| compound | symmetry | system | functional | result | experiment |
|---|---|---|---|---|---|
| RbReF6 | R-3 | - | DFT (r2SCAN) | compression modulus 18 GPa | - |
| K2PbHgS4 | I-42m | compare: mixture | DFT-PBEsol | PBEsol equilibrium volume 25.47 Å³/atom; PBEsol formation energy -0.600 eV per atom | - |
| wurtz-stannite Ag2CdSiS4 | - | - | hybrid DFT (HSE06) | theoretical electronic band gap 2.21 eV | band gap 2.56 eV (powder, diffuse reflectance) |
| LaCuSb2 | P4/nmm | elements: metals | DFT (r2SCAN) | minimum site-exchange energy of two unlike atoms 3.50 eV | - |
| Sc2CoGa | Fm-3m | neutral V_Ga | DFT (r2SCAN) | vacancy-induced change in total magnetic moment 0.00 μB | - |
| half-Heusler TiCoSb | F-43m | - | DFT (r2SCAN) | volume per atom 16.7 Å³/atom | - |
| Fe7Pd3 | P4/mmm | - | DFT (r2SCAN) | density 8.96 g/cm³; formation energy with respect to competing phases 72 meV per atom; cohesive energy per atom 4.51 eV per atom; N(E_F) 0.72 per eV per atom | - |
| Zn15Sn8RuO32 | C2/m | - | r2SCANh | E_f -1.69 eV per atom | - |
| Mg2PtO4 | I-42d | - | hybrid DFT (HSE06) | theoretical E_g^dir 3.82 eV | - |
| PbTiO4 | Pca21 | (100) surface | band alignment in G0W0 (on r2SCAN's bands) | G0W0 ionization potential 8.33 eV; E_vac − E_CBM (G0W0, most stable face) 5.96 eV | - |
| CsRbSn2I5Br | Pmc2_1 | - | r2SCAN+rVV10 | volume per atom 43.2 Å³/atom | - |
| PbGa15RhSn7O40 | P1 | - | r2SCANh | theoretical fundamental gap including spin–orbit effects 2.03 eV; density 6.10 g/cm³; formation energy with respect to competing phases 101 meV per atom | - |